First-principles data

NaNO$_2$ [Imm2], at 5 GPa | PBEsol | unit cell dimension a: 3.247 angstrom | lattice parameter b: 5.345 angstrom | c-axis lattice parameter: 5.315 angstrom | mass density: 2.484 g/cc | average nearest-neighbor distance: 1.533 angstrom | minimum first-shell distance around O: 1.264 angstrom; vs measured: NaNO2 (Imm2): a = 3.518, b = 5.382, c = 5.535 Å (120 K, on the paper's own axes); NaNO2 (orthorhombic, Imm2) at ambient pressure: density 2.17 g/cm³ (273 K)